Computed values

compound  symmetry  case  functional  remark  result  lab value
potassium hexafluorobismuthate  R$\bar{3}$  -  DFT-HSE06  -  V/N 17.0 Å^3/atom  KBiF6 (P-4c2): volume 17.33 Å³/atom (diffraction)
Mg-Au-In-Ga compound Mg$_3$Au$_2$In$_3$Ga  I4mm  -  DFT-PBE  -  density ρ 7.53 g/cm³; energy above the lowest-energy combination of other phases 28 meV/atom; E$_{coh}$ 2.53 eV atom⁻¹; total DOS at the Fermi energy 0.35 per eV per atom  -
thulium nickel boride (Tm$_3$Ni$_7$B$_2$)  R$\bar{3}$m  -  DFT-PBE  4f moments left out  magnetic moment per atom 0.00 Bohr magnetons per atom  -
AuAgTe$_2$Se$_2$  P2/c  -  DFT-HSE06  -  theoretical E$_g$ 0.00 eV  -
rubidium potassium sulfide (RbKS)  P4/nmm  -  DFT-r2SCAN  -  density ρ 2.57 g/cm³; energy above the lowest-energy combination of other phases 34 meV/atom  -
GdU2O6  Imm2  -  r2SCAN+U  -  density ρ 10.13 g/cm³; energy above the lowest-energy combination of other phases 12 meV/atom  -
cubic rubidium sulphide  -  -  DFT-HSE06  -  theoretical E$_g$ 2.97 eV  -
barium disilicate  Pmn2$_1$  -  G₀W₀@r2SCAN  -  offset of the lowest direct bandgap above the fundamental bandgap in one-shot GW before excitonic corrections 0.17 eV  -
lithium scandium niobium oxide (LiSc$_2$NbO$_6$)  Pmn2$_1$  -  DFT-HSE06  -  theoretical E$_g$ 4.97 eV  -
Tl2HfF6  Fm-3m  -  DFT-r2SCAN  -  ΔH$_f$ -3.11 eV atom⁻¹  -
bismuth trichloride  P2$_1$/c  -  DFT-r2SCAN  -  magnetic moment per atom 0.00 Bohr magnetons per atom  -
scandium niobium nitride (ScNbN$_2$)  P6$_3$/mmc  -  DFT-r2SCAN  -  density ρ 6.38 g/cm³; energy above the lowest-energy combination of other phases -119 meV/atom; E$_{coh}$ 6.88 eV atom⁻¹  -
sodium palladium sulfide (Na$_2$PdS$_2$)  Cmc2$_1$  -  rev-vdW-DF2  -  V/N 19.9 Å^3/atom  -
Tc-Co-Pd compound TcCo$_2$Pd$_2$  P6$_3$/mmc  -  DFT-r2SCAN  -  magnetic moment per atom 0.00 Bohr magnetons per atom  -
hexagonal close-packed technetium  -  (20$\bar{2}$1) surface  DFT-r2SCAN  -  surface energy γ 2.94 J m⁻²  -
Sr$_3$CsGeCl$_3$  Pm$\bar{3}$m  -  DFT-r2SCAN  -  ΔH$_f$ -1.82 eV atom⁻¹  -
Gd-Tm-Au-Bi compound Gd$_3$Tm$_3$AuBi$_2$  P$\bar{6}$2m  -  DFT-r2SCAN  4f moments left out  magnetic moment per atom 2.94 Bohr magnetons per atom  -
BiCmCl$_6$  P$\bar{3}$  -  r2SCAN+rVV10  -  ΔH$_f$ -1.92 eV atom⁻¹  -
alpha-boric oxide  P3$_1$21  -  DFT-r2SCAN  -  density ρ 2.53 g/cm³; energy above the lowest-energy combination of other phases -1925 meV/atom; E$_{coh}$ 6.72 eV atom⁻¹  density 2.56 g/cm³ (B2O3-I (hexagonal)), cohesive energy 6.4718 eV per atom (hexagonal, 0 K)
barium strontium titanium oxide (BaSr$_2$Ti$_2$O$_7$)  I4/mmm  nonmagnetic calculation  DFT-r2SCAN  -  ΔH$_f$ -3.37 eV atom⁻¹  -
chromous chloride  Immm  double counting: following, kelvin: 600  PBEsol+DMFT at 600 K, paramagnetic  -  paramagnetic bandgap E$_g$ calculated with DMFT 2.1 eV; largest screened local moment along one axis from paramagnetic DMFT 4.0 μB; maximum instantaneous local moment along a single axis (DMFT) 4.03 μB  -
NH$_4$FeS$_2$  I$\bar{4}$2d  -  DFT-r2SCAN  -  largest atomic magnetic moment 3.38 μB; magnetization 0.00 T; energy of the lowest non-ferromagnetic order relative to the ferromagnetic state -533 meV per magnetic atom  -
CeCu2Al7  Cmmm  -  DFT-PBE  -  density ρ 4.36 g/cm³; energy above the lowest-energy combination of other phases 60 meV/atom; E$_{coh}$ 3.77 eV atom⁻¹; total DOS at the Fermi energy 0.72 per eV per atom  -
caesium telluride  Pbcm  -  DFT-r2SCAN  -  V/N 57.7 Å^3/atom  -